First-principles data

| crystal | space group | case | method | remark | result | measured |
|---|---|---|---|---|---|---|
| orthorhombic Sr2HfTiO6 | Amm2, orthorhombic | - | r²SCAN | - | longest distance from Hf to its first shell of neighbours 2.068 Å | - |
| 6R-CaSi2 | R-3m | started as R-3m (form 2) | r²SCAN | - | volume 21.9 Å³/atom | CaSi2 (P-3m1): volume 22.25 Å³/atom (diffraction) |
| trigonal InTaCSn | P3m1, trigonal | at 0.5 GPa | GGA-PBE | - | lattice constant a 3.422 Å; lattice constant c 8.055 Å; density 8.668 g/cm³; mean distance to the nearest neighbour 2.225 Å; mean distance from the Ta site to its first shell of neighbours 1.918 Å | - |
| trigonal CuGaO2 | P3m1, trigonal | - | r²SCAN+D4 | - | mean Fermi velocity 1.709 10⁵ m/s; spin polarisation near the Fermi level -58.64 %; largest spin moment on one atom 0.181 μB | - |
| rhombohedral Sn6GeC9 | R3m, rhombohedral | - | GGA-PBE | - | energy of formation 1.01 eV/atom | - |
| trigonal InAlN2 | P3m1, trigonal | - | GGA-PBEsol | without LO-TO splitting | top optical phonon 707 cm-1 | - |
| trigonal AlB2Sb3 | P3m1, trigonal | - | LDA | - | density of states within about 0.4 eV of the Fermi level 0.354 states/eV per atom | - |
| monoclinic GeSi2N4 | Pm, monoclinic | -1.6% biaxial strain in the (100) plane | GGA-PBE | doubtful | hole mass (harmonic mean over directions) 9.060 m_e; energy relative to the unstrained cell 7.983 meV/atom | - |